Simulation summary

At the DFT-HSE06 level, the strontium bismuth vanadium oxide SrBiVO$_5$ in #2 shows an a-axis length of 5.874 Å, a lattice constant b of 7.117 Å, a unit-cell edge length c of 7.199 Å, a calculated density of 5.480 g/cm³, an average nearest-neighbor distance of 1.897 Å and an average distance from Bi to its 5 nearest neighbors of 2.279 Å.
At the DFT-r2SCAN level, Cd substituting for Cu (next to 1 Co, 1 Cu and 6 Sn) in CoAu2Cu3Sn6 in P3m1 (1 in 9) shows an a-axis length of 4.167 Å, a unit-cell edge length c of 15.88 Å, an average distance from the impurity site to the 8 nearest atoms of 2.833 Å and a relative change in volume per atom of 2.136 %.
At the DFT-r2SCAN level, Fe3O4 in I41/amd shows an a-axis length of 5.975 Å and a unit-cell edge length c of 8.445 Å.
According to DFT-r2SCAN, a Zn-for-Pd substitution (Zn$_{\mathrm{Pd}}$) (12-fold site) in intermetallic Pd$_8$AuSn$_6$ in #148 (1 of 16 replaced) has an a-axis length of 7.801 Å, a unit-cell edge length c of 16.42 Å, an average distance from the impurity site to the 12 nearest atoms of 2.941 Å and a relative change in volume per atom of -0.410 %.
According to DFT-r2SCAN, a Mo-for-Al substitution (Mo$_{\mathrm{Al}}$) in MoSi2-type Au$_2$Al in #139 (1 of 9 replaced) has an a-axis length of 3.385 Å, a unit-cell edge length c of 8.635 Å, an average distance from the impurity site to the 14 nearest atoms of 2.963 Å and a relative change in volume per atom of 0.667 %.
According to DFT-r2SCAN, CaGe$_2$O$_5$ in #55 has an a-axis length of 7.323 Å, a lattice constant b of 8.316 Å, a unit-cell edge length c of 5.734 Å, a calculated density of 5.046 g/cm³, an average nearest-neighbor distance of 1.912 Å and an average distance from Ca to its 8 nearest neighbors of 2.429 Å. As measured, CaGe2O5 (Pbam) has a = 7.306, b = 8.268, c = 5.714 Å (single crystal, 298 K, single-crystal X-ray diffraction, on the paper's own axes). As measured, CaGe2O5 (phase not stated) has a density of 4.86 g/cm³.
At the DFT-r2SCAN level, Nb$_2$Mo$_6$CN$_7$ in #156 shows an a-axis length of 2.882 Å and a unit-cell edge length c of 22.80 Å.
According to DFT-r2SCAN, a Sn-for-Al substitution (Sn$_{\mathrm{Al}}$) (site 1 of 2) in intermetallic TiNbAl$_2$ in #119 (1 of 18 replaced) has an a-axis length of 3.884 Å, a unit-cell edge length c of 8.810 Å, an average distance from the impurity site to the 12 nearest atoms of 2.919 Å and a relative change in volume per atom of 1.010 %.
At the DFT-r2SCAN level, a Ge-for-Sb substitution (Ge$_{\mathrm{Sb}}$) in sodium gold antimonide Na$_2$AuSb in #63 (dopant: Ge, 25%) shows an a-axis length of 9.204 Å, a lattice constant b of 7.582 Å, a unit-cell edge length c of 5.659 Å, an average distance from the impurity site to the 2 nearest atoms of 2.505 Å and a relative change in volume per atom of -3.913 %.
At the DFT-r2SCAN level, an Au-for-B substitution (Au$_{\mathrm{B}}$) in wurtzite BP (1 of 36 replaced) shows an a-axis length of 3.206 Å, a unit-cell edge length c of 5.349 Å, an average distance from the impurity site to the 4 nearest atoms of 2.266 Å and a relative change in volume per atom of 1.993 %.
According to DFT-PBEsol, Na$_4$Ag$_2$SbBi in #38 has an a-axis length of 5.740 Å, a lattice constant b of 9.310 Å, a unit-cell edge length c of 7.831 Å, a calculated density of 5.066 g/cm³, an average nearest-neighbor distance of 2.948 Å and an average distance from Na to its 15 nearest neighbors of 3.551 Å.
At the DFT-r2SCAN level, a N-for-O substitution (N$_{\mathrm{O}}$) (site 2 of 3) in zirconium molybdenum oxide ZrMoO$_5$ in #15 (dopant: N, 5%) shows an a-axis length of 8.283 Å, a lattice constant b of 8.067 Å, a unit-cell edge length c of 7.950 Å, a ⟨d$_{NN}$⟩ at the dopant site of 1.743 Å and a relative change in volume per atom of 0.100 %.
According to DFT-PBEsol, a Cu-for-Fe substitution (Cu$_{\mathrm{Fe}}$) in ytterbium iron sulfide Yb$_2$FeS$_4$ in #141 (1 of 4 replaced) has an a-axis length of 7.531 Å and a unit-cell edge length c of 10.66 Å.
According to DFT-PBEsol, Sr substituting for Ce in Mg2CeSi2 in P4/mmm (25% Sr) has an a-axis length of 4.216 Å, a unit-cell edge length c of 5.790 Å, an average distance from the impurity site to the 16 nearest atoms of 3.411 Å and a relative change in volume per atom of 2.494 %.
According to DFT-r2SCAN, the bismuth molybdenum oxide Bi$_2$MoO$_6$ in #136 has an a-axis length of 5.029 Å and a unit-cell edge length c of 10.30 Å.
At the DFT-r2SCAN level, intermetallic Sc$_2$HfIn$_3$ in #123 shows an a-axis length of 3.176 Å and a unit-cell edge length c of 13.00 Å.
According to DFT-PBEsol, an In-for-Mg substitution (In$_{\mathrm{Mg}}$) in intermetallic MgFePd$_6$ in #123 (1 of 4 replaced) has an a-axis length of 3.871 Å, a unit-cell edge length c of 7.749 Å, an average distance from the impurity site to the 12 nearest atoms of 2.786 Å and a relative change in volume per atom of 0.673 %.
According to DFT-r2SCAN, a Cd-for-Au substitution (Cd$_{\mathrm{Au}}$) (6-fold site) in intermetallic Ca$_2$Au$_9$Sn in #12 (1 of 27 replaced) (remark: doubtful: the cells may differ in a second way, such as a distortion that only some of them made, so their differences needn't come from the stated change) has an a-axis length of 9.886 Å, a lattice constant b of 5.624 Å, a unit-cell edge length c of 9.521 Å, an average distance from the impurity site to the 6 nearest atoms of 2.756 Å and a relative change in volume per atom of 1.204 %.
According to DFT-r2SCAN, a Zn-for-Al substitution (Zn$_{\mathrm{Al}}$) in intermetallic Ag$_5$Al in #59 (1 of 4 replaced) (remark: doubtful: the k-mesh, or the interpolation on it, may be too coarse) has an a-axis length of 4.114 Å, a lattice constant b of 8.550 Å and a unit-cell edge length c of 5.748 Å.
At the DFT-HSE06 level, S substituting for O (site 1 of 2) in CaZn2TeO6 in R3 (1 in 24) shows an a-axis length of 5.408 Å, a unit-cell edge length c of 14.61 Å, an average distance from the impurity site to the 2 nearest atoms of 2.316 Å and a relative change in volume per atom of 3.298 %.
According to DFT-r2SCAN, intermetallic Pt$_{11}$Al$_5$ in #10 has an a-axis length of 5.471 Å, a lattice constant b of 3.912 Å and a unit-cell edge length c of 10.95 Å.
According to DFT-r2SCAN, a N-for-O substitution (N$_{\mathrm{O}}$) in radium iron tantalum oxide Ra$_2$FeTaO$_6$ in #225 (1 of 24 replaced) (remark: not the ground state) has an a-axis length of 8.229 Å, an average distance from the impurity site to the 2 nearest atoms of 2.006 Å and a relative change in volume per atom of 0.140 %.
At the DFT-r2SCAN level, a Mn-for-Sn substitution (Mn$_{\mathrm{Sn}}$) in rutile SnO$_2$ (1 of 8 replaced) shows an a-axis length of 4.718 Å, a unit-cell edge length c of 3.163 Å, an average distance from the impurity site to the 6 nearest atoms of 1.939 Å and a relative change in volume per atom of -2.921 %.
At the DFT-r2SCAN level, intermetallic Ba$_4$Sr$_2$Ca$_3$ in #12 shows an a-axis length of 20.14 Å, a lattice constant b of 4.939 Å, a unit-cell edge length c of 10.56 Å, a calculated density of 2.807 g/cm³, an average nearest-neighbor distance of 4.075 Å and a β angle of the conventional unit cell of 108.0 °.
At the DFT-r2SCAN level, intermetallic Hf$_4$NiSn in #124 shows an a-axis length of 6.644 Å, a unit-cell edge length c of 5.474 Å, a calculated density of 12.25 g/cm³, an average nearest-neighbor distance of 2.711 Å and a closest atom–atom distance of 2.706 Å.
According to DFT-r2SCAN, an Al-for-Cd substitution (Al$_{\mathrm{Cd}}$) in Cu$_2$CdGeSe$_4$ in #7 (1 of 4 replaced) has an a-axis length of 6.609 Å, a lattice constant b of 6.941 Å, a unit-cell edge length c of 10.38 Å, an average distance from the impurity site to the 4 nearest atoms of 2.439 Å and a relative change in volume per atom of -0.587 %.
At the DFT-PBEsol level, SrPdF6 in R-3 shows an a-axis length of 5.398 Å and a unit-cell edge length c of 14.99 Å.
According to DFT-r2SCAN, CaRhP in I41md has an a-axis length of 4.148 Å, a unit-cell edge length c of 13.29 Å, a calculated density of 5.055 g/cm³, an average nearest-neighbor distance of 2.518 Å and a closest atom–atom distance of 2.277 Å.
At the DFT-HSE06 level, Se substituting for O (site 4 of 10) in BaTa6O16 in Amm2 (1 in 32) shows an a-axis length of 3.898 Å, a lattice constant b of 10.55 Å, a unit-cell edge length c of 15.22 Å, an average distance from the impurity site to the 2 nearest atoms of 2.461 Å and a relative change in volume per atom of 4.108 %.
At the DFT-r2SCAN level, a Li-for-Cd substitution (Li$_{\mathrm{Cd}}$) in cesium rubidium cadmium antimonide CsRbCd$_2$Sb$_2$ in #99 (1 of 8 replaced) shows an a-axis length of 4.917 Å, a unit-cell edge length c of 8.922 Å, an average distance from the impurity site to the 4 nearest atoms of 2.993 Å and a relative change in volume per atom of -0.652 %.
At the DFT-r2SCAN level, a vanadium-for-W substitution in intermetallic WPd$_3$Cu$_2$ in #123 (1 of 4 replaced) shows an a-axis length of 2.762 Å, a unit-cell edge length c of 10.82 Å, an average distance from the impurity site to the 12 nearest atoms of 2.734 Å and a relative change in volume per atom of -0.611 %.
According to DFT-r2SCAN, a S-for-As substitution (S$_{\mathrm{As}}$) in CdSnGePAs in #1 (1 of 7 replaced) has an a-axis length of 3.855 Å, a lattice constant b of 5.138 Å, a unit-cell edge length c of 6.612 Å, an average distance from the impurity site to the 4 nearest atoms of 2.638 Å and a relative change in volume per atom of -0.152 %.